First-principles data

PBEsol run on Ta2Nb2VMoN6 (P-6), +2% uniaxial strain along [0001] finished: calculated electronic band gap = 0.00 eV
MACE-MPA-0 (machine-learned potential) run on Li6FePb2 (P-62m, #189) finished: incompressibility = 25 GPa
PBEsol run on zinc-blende BeSe (F-43m), -2% uniaxial strain along [110] (remark: without LO-TO splitting) finished: highest optical phonon frequency at Γ = 523 cm-1; vs measured: BeSe (F-43m): highest zone-centre phonon 501 cm⁻¹ (film, Raman scattering)
PBE run on hcp Ru (P63/mmc) finished: frequency of the lowest Γ-point optical mode (negative values denote imaginary frequencies) = 188.1 cm-1
PBE+U run on Co2FeVO6 (P-1) finished: atomic volume = 10.0 Å³/atom
HSE06 run on InAl2P3 (P3m1, #156), at 8 GPa finished: calculated electronic band gap = 1.74 eV
revTPSS run on CoPt (Pm-3m, #221) finished: atomic volume = 13.2 Å³/atom; vs measured: CoPt (P4/mmm): volume 13.34 Å³/atom (diffraction)
rev-vdW-DF2 run on HfMoPb2S4 (P-6m2, #187), +4.5% uniaxial strain along [1-100], other dimensions held finished: calculated electronic band gap = 0.00 eV